DFT results

With CAM-B3LYP, we obtain for orthorhombic Zr2I5Cl (Amm2) (remark: doubtful) a calculated widest DOS gap near the Fermi level E_F of 3.744 eV.
Calculations on a lead-on-aluminum substitution (site 1 of 2) in trigonal Ga3AlP4 (P3m1) (1 out of 6) with B1WC yield a calculated widest DOS gap near the Fermi level E_F of 0.654 eV and a calculated E_LUMO − E_HOMO of 0.000 eV.
With HSE, we obtain for Si substituting for Sb in Rb3Na2AuSb2 (R-3m) (1 in 8) (remark: doubtful) a calculated widest DOS gap near the Fermi level E_F of 0.547 eV and a calculated E_LUMO − E_HOMO of 0.547 eV.
Calculations on a neutral Cs vacancy in CsRhSe2 (R3m) (28-atom cell) with HSE yield a calculated widest DOS gap near the Fermi level E_F of 1.848 eV and a calculated E_LUMO − E_HOMO of 0.000 eV.
With DD-RSH-CAM, we obtain for CsKIn2I4 (P2/m) a calculated widest DOS gap near the Fermi level E_F of 3.743 eV and a calculated E_LUMO − E_HOMO of 3.743 eV.
Calculations on a fluorine-on-oxygen substitution in hexagonal SrHOBr (P63mc) (1 out of 8) with HSE yield a calculated widest DOS gap near the Fermi level E_F of 5.221 eV and a calculated E_LUMO − E_HOMO of 0.000 eV.
With GGA-PBEsol, we obtain for an aluminum-on-zinc substitution (site 2 of 2) in rhombohedral CdZn3O4 (R-3m) (8.33% Al-doped) a calculated widest DOS gap near the Fermi level E_F of 0.206 eV and a calculated E_LUMO − E_HOMO of 0.000 eV. In the lab, CdZn3O4 (alloy, P63mc) shows a band gap of 2.46 eV (film, near-band-edge luminescence).
Calculations on trigonal HfSnS4 (P3m1) with HISS yield a calculated widest DOS gap near the Fermi level E_F of 2.326 eV and a calculated E_LUMO − E_HOMO of 2.326 eV.
Calculations on monoclinic MgV2O6 (C2/m) with LDA+U (remark: doubtful: this method may have relaxed the cell to another structure than the given one) yield a calculated widest DOS gap near the Fermi level E_F of 2.712 eV and a calculated E_LUMO − E_HOMO of 2.712 eV.
Calculations on the neutral oxygen vacancy (site 2 of 4) in monoclinic NaScAs2O7 (C2) (cell size N_atoms = 33) with HSE yield a calculated widest DOS gap near the Fermi level E_F of 4.911 eV and a calculated E_LUMO − E_HOMO of 4.911 eV.
Calculations on a cobalt-on-aluminum substitution in triclinic AlPS3Se (P1) (1 out of 6) with HSE (remark: doubtful) yield a calculated widest DOS gap near the Fermi level E_F of 1.040 eV.
With r2SCAN+rVV10, we obtain for Re substituting for S in β-GaS (P63/mmc) (1 in 16) a calculated widest DOS gap near the Fermi level E_F of 0.720 eV and a calculated E_LUMO − E_HOMO of 0.720 eV. Experimentally, undoped GaS (P63/mmc) has a band gap of 2.5 eV.
With GGA-PBEsol, we obtain for a cadmium-on-hafnium substitution in monoclinic HfO2 (P21/c) (25% Cd-doped) a calculated widest DOS gap near the Fermi level E_F of 3.922 eV and a calculated E_LUMO − E_HOMO of 0.000 eV. When undoped HfO2 (monoclinic, P21/c) is measured, the band gap is 5.7 eV.
Calculations on orthorhombic CdP2 (Pna21) with HSE yield a calculated widest DOS gap near the Fermi level E_F of 2.105 eV and a calculated E_LUMO − E_HOMO of 2.105 eV. Experimentally, CdP2 (P43212) has a band gap of 2.06 eV (single crystal, 300 K).
Calculations on CsNaPtAs2 (C2/c) with r2SCAN+D3(BJ)-ATM yield a calculated widest DOS gap near the Fermi level E_F of 0.781 eV and a calculated E_LUMO − E_HOMO of 0.781 eV.
Calculations on orthorhombic Al2O3 (Pbcn) with HSE12s yield a calculated widest DOS gap near the Fermi level E_F of 8.240 eV and a calculated E_LUMO − E_HOMO of 8.240 eV. When Al2O3 (α, R-3c) is measured, the band gap is 8.8 eV (direct).